| compound | space group | system | functional | remark | result | experiment |
|---|---|---|---|---|---|---|
| SrTiO3 | Amm2 | - | PBE0 | - | calculated bandgap 4.09 eV | SrTiO3 (perovskite): band gap = 3.2 eV (approximate value) |
| SrHfBi2Sb4 | P4/mmm | +1% biaxial strain in the (001) plane | DFT (PBEsol) | - | ⟨σ_∥⟩ (tension positive) 0.206 GPa | - |
| Cd2HgSeTe2 | P3m1 | +1.5% biaxial strain in the (0001) plane | DFT (PBEsol) | - | ΔE vs. the undeformed cell 2.824 meV/atom; ⟨σ_∥⟩ (tension positive) 0.986 GPa | - |
| In3P2Sb | #156 | +2% biaxial strain in the (0001) plane | DFT (PBE) | - | ΔE vs. the undeformed cell 7.267 meV/atom; ⟨σ_∥⟩ (tension positive) 1.894 GPa | - |
| Cu | Fm-3m | - | PBE+D3(BJ) | - | S-wave velocity of the polycrystalline material 2.551 km s⁻¹; θ_D from the mean sound velocity 377.1 K | transverse speed of sound = 2243 m/s (polycrystal, unstressed, polarised parallel to later stress axis, EMAR), Debye temperature = 343 K (compiled low-temperature limit) |
| TiSi3O8 | #115 | +2% uniaxial strain along [001], other dimensions held | r2SCAN meta-GGA | doubtful | conduction-band effective mass 3.75 m_e | - |
| cubic CaZrO3 | #221 | - | GW (G₀W₀@PBE) | - | calculated minimum vertical band gap 5.304 eV | - |
| GaAl2N3 | Cmc21 | -2.4% biaxial strain in the (001) plane | r2SCAN meta-GGA | - | calculated bandgap 4.02 eV | GaAl2N3 (alloy, P63mc): band gap = 4.87 eV (film, optical transmittance and reflectance) |
| 2H-VSe2 | - | - | DFT-LDA | - | V/N 18.5 A^3/atom | - |
| Hf2NbTiO8 | P-42m | - | r2SCAN meta-GGA | doubtful: it includes the strain energy of another functional's geometry | heat of formation -3.42 eV atom⁻¹ | - |
| Cs2RbCl3 | #139 | - | SevenNet-l3i5 (machine-learned potential) | - | V/N 42.5 A^3/atom | - |
| InGaPAs | #156 | -2.4% biaxial strain in the (0001) plane | DFT-LDA | - | V/N 22.7 A^3/atom | - |
| TaCo | #187 | - | DFT (PBE) | doubtful | total magnetic moment per atom 0.44 μB/atom | - |
| VNi3GeSi3 | #6 | - | PET-OMat-S (machine-learned potential) | - | shear modulus (VRH average) 51.22 GPa; Young's modulus (Voigt–Reuss–Hill average) 136.8 GPa; Poisson's ratio ν_H in the Hill approximation 0.336; longitudinal sound speed in the polycrystalline material 5.806 km s⁻¹; S-wave velocity of the polycrystalline material 2.886 km s⁻¹; θ_D from the mean sound velocity 410.5 K | - |
| ZnHgTe2 | P3m1 | on the lattice of CdHgTe2 | DFT (PBEsol) | - | calculated bandgap 0.00 eV | - |
| Zr4Mo5Mn3 | #194 | - | DFT (PBE) | - | V/N 17.0 A^3/atom | - |